Simulation summary

| Crystal | Space group | System | lab value | Functional | Remark | Result |
|---|---|---|---|---|---|---|
| Ga2AlN2P | Cm | silicon dopant on a gallium site (site 2 of 4), 1-in-8 replacement | - | DFT (PBE) | - | lattice constant a 18.73 Å; lattice constant b 3.391 Å; lattice constant c 5.921 Å; mean distance from the doped site to its 4 nearest neighbours 1.936 Å; change in volume per atom 2.932 % |
| Al2PSb | P3m1 | (11-20) surface plane, film thickness 6.1 Å | - | MACE-MPA-0+D3(BJ) (machine-learned potential) | - | surface energy 0.7 J/m2 |
| WMoSe3Te | P3m1 | vanadium dopant on a tungsten site, 1-in-4 replacement | - | PBE+D3(BJ) | - | calculated widest gap near the Fermi level 0.436 eV; calculated gap between filled and empty levels 0.000 eV |
| TaNbP2 | Pmm2 | - | - | SevenNet-0 (machine-learned potential) | - | bulk modulus 193 GPa |
| FeB-type TiSi | - | (100) surface plane, film thickness 6.5 Å | - | PET-OMat-S (machine-learned potential) | - | surface energy 2.3 J/m2 |
| BaSrSnTiO6 | Pmmm | - | - | GW (G0W0@PBE) | - | calculated band gap 4.4 eV |
| YSc4In3N8 | Pm | - | - | DFT (PBE) | doubtful: it includes the strain energy of another functional's geometry | formation energy -1.0 eV/atom |
| zincblende GaAs | - | (110) surface plane, film thickness 8.0 Å | electron affinity = 4.07 eV (single crystal, (110) face, photoelectric threshold minus gap) | hybrid DFT (HSE06) | - | electron affinity 3.7 eV |
| HfTiO4 | P2/c | (001) surface plane, film thickness 7.6 Å | - | WC | - | ionization potential 5.9 eV |
| SbNbO4 | Pna21 | neutral niobium self-interstitial, 48-site supercell | - | DFT (r2SCAN) | doubtful | largest spin moment on one atom 0.280 μB |
| Ta2N | P-31m | (10-10) surface plane, film thickness 4.6 Å | - | DFT (PBEsol) | - | density of states within about 0.2 eV of the Fermi level 0.721 states/eV per atom |
| W2SSeTe2 | P3m1 | neutral tungsten vacancy defect (next to 3 S and 3 Se), 24-atom simulation cell, with respect to the elemental phases | - | MACE-MPA-0 (machine-learned potential) | doubtful: it includes the strain energy of another functional's geometry | formation energy 3.1 eV |
| MgZnSe2 | R3m | (11-20) surface plane, film thickness 12.2 Å | - | DFT (PBEsol) | - | surface energy 0.4 J/m2 |
| Ni | Fm-3m | - | saturation moment per atom = 0.606 μB (at absolute zero) | DFT-LDA | - | magnetic moment 0.6 μB/atom |
| TaWMo2S8 | Cm | - | - | rev-vdW-DF2 | - | volume 18 Å³/atom |
| C11b TaNi2 | - | - | volume = 13.11 Å³/atom (diffraction) | DFT (PBEsol) | - | volume 13 Å³/atom |
| Y2AlSc4N7 | C2/m | - | - | DFT (PBE) | - | mean distance from Y to its 6 nearest neighbours 2.353 Å; mean distance from Al to its 6 nearest neighbours 2.224 Å |
| Al6As5P | P31m | (10-10) surface plane, film thickness 18.1 Å | - | hybrid DFT (HSE06) | - | electron affinity 3.6 eV |
| Rb4IrAuC4 | P-3m1 | (11-20) surface plane, film thickness 11.0 Å | - | PET-MAD-S 1.6 (machine-learned potential) | - | surface energy 0.3 J/m2 |
| CdZnCl4 | C2/m | sheet, 1 layer | - | DFT-LDA | doubtful: it includes the strain energy of another functional's geometry | formation energy -1.2 eV/atom |
| MgZnTe2 | P3m1 | (11-20) surface plane, film thickness 4.5 Å | - | r2SCAN+rVV10 | - | calculated smallest direct gap 3.212 eV |
| SnSiO4 | I41/amd | neutral Si vacancy, 36-atom cell, from the pure elements | - | DFT (r2SCAN) | doubtful: it includes the strain energy of another functional's geometry | formation energy 14.5 eV |
| In2GaAlN4 | P21 | - | - | DFT (PBE) | - | calculated widest gap near the Fermi level 0.909 eV; calculated gap between filled and empty levels 0.909 eV |
| Ta2Nb4AsP5 | Cm | neutral niobium vacancy defect (site 4 of 4), 36-site supercell | - | DFT (r2SCAN) | - | mean outward shift of the defect site's first shell of neighbours -0.038 Å; largest shift of a host atom 0.082 Å |
| FeB-type HfSi | - | - | volume = 16.97 Å³/atom (diffraction) | DFT (r2SCAN) | - | volume 17 Å³/atom |
| Ge2Si | C2/m | neutral germanium vacancy defect (next to 3 Ge and 1 Si), +0.5% equibiaxial strain in (001) ∥ cubic {311}, supercell size: 36 atoms | - | DFT (PBE) | doubtful | net spin moment of the cell 0.234 μB; largest spin moment on one atom 0.052 μB |
| InGaAl2Sb4 | R3m | (11-20) surface, 8.8 Å film | - | DFT (PBE) | - | electron affinity 4.0 eV |
| Fe2Ni | P-3m1 | (10-10) surface plane, film thickness 10.1 Å | - | MEAM (force field) | - | surface energy 2.3 J/m2 |
| HCdOCl | P63mc | (11-20) surface plane, film thickness 5.5 Å | - | r2SCAN+rVV10 | doubtful: it includes the strain energy of another functional's geometry | surface energy 0.6 J/m2 |
| Mg2Sn3Ge3O8 | Pm | - | - | DFT (PBEsol) | - | electron effective mass 0.43 m_e |
| ZrTiN2 | R-3m | tungsten dopant on a zirconium site, 1-in-7 replacement | - | DFT (PBEsol) | - | density of states within about 0.4 eV of the Fermi level 0.396 states/eV per atom |
| BaNiS2 | P4/nmm | (100) surface plane, film thickness 10.8 Å | - | vdW-DF-cx | - | work function 4.0 eV |